Simulation summary

At the PET-MAD-S 1.6 (machine-learned potential) level, rocksalt AlAs (Fm3̄m, no. 225) shows an average volume per atom of 18.3 Å³ per atom. When AlAs (F-43m) is measured, the volume is 22.67 Å³/atom (diffraction).
At the PBE level, SnCdO₂ (I4mm, no. 107) shows an E_rel (reference: Cm ordering, 100% unlike pairs) of 17.20 meV per atom.
According to PBE, orthorhombic tridymite (SiO₂) (C222₁, no. 20) (-3% [010] uniaxial strain) has a maximum distance from Si to its first-shell neighbors of 1.626 angstrom and an average transverse strain of 1.288 %.
According to PBEsol, RuNiSi₂ (P2₁, no. 4) (remark: doubtful) has a Voigt–Reuss–Hill shear modulus of 103.7 GPa, a polycrystalline Young's modulus (Hill) of 270.8 GPa, a Poisson's ratio (Hill) of 0.305, a longitudinal sound velocity v_l (polycrystalline) of 7.030 km s⁻¹, an aggregate shear-wave velocity V_S of 3.720 km s⁻¹ and a θ_D^el of 541.4 K.
At the r²SCAN level, L12 Pd₃Sn (Pm3̄m, no. 221) (remark: without LO-TO splitting) shows a top zone-centre optical mode of 198 cm-1.
According to PBE, RbCl (P6₃/mmc, no. 194) has an average volume per atom of 46.1 Å³ per atom. Experimentally, RbCl (Fm-3m) has a volume of 35.63 Å³/atom (diffraction).
According to PBE, Ga2NP (P3m1) (+0.75% uniaxial strain along [11-20]) has a length of lattice vector a of 3.558 angstrom, a lattice parameter c of 17.61 angstrom, a calculated density of 4.735 g/cm³, an avg. NN distance r_NN of 2.099 angstrom, a shortest N–X distance (X in the first shell) of 1.963 angstrom and a maximum distance from N to its first-shell neighbors of 2.137 angstrom.
At the PBEsol level, NaCuLu₂O₄ (I4̄m2, no. 119) shows a Voigt–Reuss–Hill shear modulus of 52.03 GPa, a polycrystalline Young's modulus (Hill) of 137.9 GPa, a c11 of 238.8 GPa, a c12 of 166.6 GPa, a c13 of 91.84 GPa and a c33 of 127.4 GPa.
At the PBEsol level, WMoRuO₉ (P4mm, no. 99) shows a length of lattice vector a of 3.773 angstrom, a lattice parameter c of 11.31 angstrom and a calculated density of 5.415 g/cm³.
According to r²SCAN, Sc₄InAlN₆ (C2/m, no. 12) (-1% [001] uniaxial strain) has a strain-induced change in total energy of 1.369 meV per atom and a σ (uniaxial, tension positive) of -3.973 GPa.
At the r²SCAN level, cubic K₂ReBr₆ (remark: not the ground state) shows an incompressibility of 15 GPa.
At the HSE06@PBE level, HfZrO4 (Pc) (-1.6% biaxial strain in the (001) plane) shows a theoretical E_g (direct) of 6.239 eV.
At the PBEsol level, Y₂PCl₃ (P4/mmm, no. 123) ((100)-plane biaxial strain: -1.5%) (remark: doubtful) shows an average DOS within approximately ±0.2 eV of the Fermi level of 0.230 states/eV per atom.
According to LDA, Mg₄ZnO₅ (I4/m, no. 87) ((001)-plane biaxial strain: +2%) has an electron effective mass of 0.32 mₑ.
At the rev-vdW-DF2 level, a two-dimensional crystal of PbTiTe₃ shows a length of lattice vector a of 3.942 angstrom, an avg. NN distance r_NN of 2.877 angstrom and a thickness excluding van der Waals radii of 8.138 angstrom.
At the PBEsol level, TaNb3As2N2 (Pmm2) shows an average DOS within approximately ±0.2 eV of the Fermi level of 0.201 states/eV per atom.
At the PBEsol level, Cs₂LiIrC₆N₆ (Fm3̄m, no. 225) ((001)-plane biaxial strain: +2.4%) shows a calculated density of 3.267 g/cm³, an avg. NN distance r_NN of 1.615 angstrom, a shortest C–X distance (X in the first shell) of 1.172 angstrom, a maximum distance from C to its first-shell neighbors of 1.174 angstrom and a strain perpendicular to the (001) plane of -1.235 %.
At the PBE level, BaCaRu₂O₆ (I4̄2m, no. 121) (remark: doubtful: it includes the strain energy of another functional's geometry) shows a formation energy of -1.68 eV/atom.
According to r²SCAN, TiCoCu₂ (P4mm, no. 99) ((001)-plane biaxial strain: +1.5%) has a N(E_F) of 0.458 states/eV per atom and a mean magnitude of the group velocity on the Fermi surface of 3.504 10⁵ m/s.
At the PBEsol level, CrZrCN (R3m, no. 160) (-1.5% biaxial strain parallel to (0001), zero out-of-plane strain) (remark: not the ground state) shows a magnetic moment of 0.50 Bohr magnetons per atom.
According to GW (G₀W₀@PBE), AuAlCl₄ (C2/m, no. 12) has a theoretical VBM–CBM gap of 3.22 eV.
At the LAK level, columbite TiO₂ (-0.8% [001] uniaxial strain) shows an average volume per atom of 10.5 Å³ per atom. In the lab, unstrained TiO2 (P42/mnm) shows a volume of 10.41 Å³/atom (diffraction).
At the PBE level, TaW₂Mo₂C₅ (P3m1, no. 156) (under 3 GPa) shows a relative volume variation of -0.844 %.
According to PBE, NiAl₃ (R3̄m, no. 166) (+1.5% [0001] uniaxial strain) has an average DOS within approximately ±0.2 eV of the Fermi level of 0.340 states/eV per atom, a mean magnitude of the group velocity on the Fermi surface of 6.604 10⁵ m/s, a strain-induced change in total energy of 1.511 meV per atom and a σ (uniaxial, tension positive) of 2.110 GPa.
At the LDA level, SnZnS₂ (Pm, no. 6) ((010)-plane biaxial strain: -4.5%) shows a strain-induced change in total energy of 18.47 meV per atom and a mean biaxial stress (tension positive) of -3.021 GPa.
According to rSCAN, Pb₃Nb₂SnO₉ (Pm, no. 6) has a formation energy of -2.09 eV/atom.
According to PET-MAD-S 1.6 (machine-learned potential), PtPdSi2 (Pmn21) (+2.4% uniaxial strain along [100]) has an average volume per atom of 15.0 Å³ per atom.
According to PBEsol, Ta3CN2 (Imm2) (+1% biaxial strain in the (001) plane) has a length of lattice vector a of 5.878 angstrom, a cell length b of 9.098 angstrom, a lattice parameter c of 5.221 angstrom, a calculated density of 13.87 g/cm³, an avg. NN distance r_NN of 2.090 angstrom and a shortest C–X distance (X in the first shell) of 2.075 angstrom.
According to PET-OMat-S (machine-learned potential), Ti₃WSi₈ (Amm2, no. 38) has a formation energy of -0.42 eV/atom.
At the SevenNet-l3i5 (machine-learned potential) level, Pb₂YNbO₆ (Fm3̄m, no. 225) shows an average volume per atom of 15.2 Å³ per atom.
According to PBEsol, CaCl₂ (Pnnm, no. 58) (constrained to the CaBr₂ lattice) has an avg. NN distance r_NN of 2.804 angstrom and an average distance from the Cl site to its 3 nearest neighbors of 2.842 angstrom.
At the PBE level, W₂MoO₉ (Cmmm, no. 65) (under 7.5 GPa) shows a maximum distance from W to its first-shell neighbors of 1.901 angstrom and a relative volume variation of -4.049 %.